fergusonite YNbO4 (C2/c) | DFT-PBE | calculated smallest direct gap: 3.777 eV [lab value: optical gap 4.4 eV (at an unstated temperature, from Tauc plots of transmittance, on a single crystal)]
monoclinic MoPdS6Ti (#8) | r2SCAN+D3(BJ)+SOC | density of states within about 0.4 eV of the Fermi level: 0.211 states/eV per atom
cubic CGe3Si4 (#215), neutral O_i center, 32-atom supercell | DFT-PBE | density of states within about 0.4 eV of the Fermi level: 0.065 states/eV per atom
Bi4Sb2S9, sheet | HSEsol | calculated band gap: 1.2 eV
monoclinic BiCu4S8Sb3 (#6) | PET-OMAD-S (machine-learned potential) | formation energy: -0.3 eV/atom
trigonal AsBGaP (#156), neutral P_B center, 36-atom supercell | DFT-r2SCAN | density of states within about 0.4 eV of the Fermi level: 0.080 states/eV per atom
zinc-blende magnesium oxide, (110) surface plane, slab thickness = 16.3 Å | rigid-ion Morse (force field) | surface energy: 1.3 J/m2 [lab value: MgO (Fm-3m): mean surface energy 1 J/m² (298 K, in vacuum or inert gas)]
gamma-molybdenum monocarbide, (11-20) surface plane, slab thickness = 8.8 Å | DFT-PBE | surface energy: 3.3 J/m2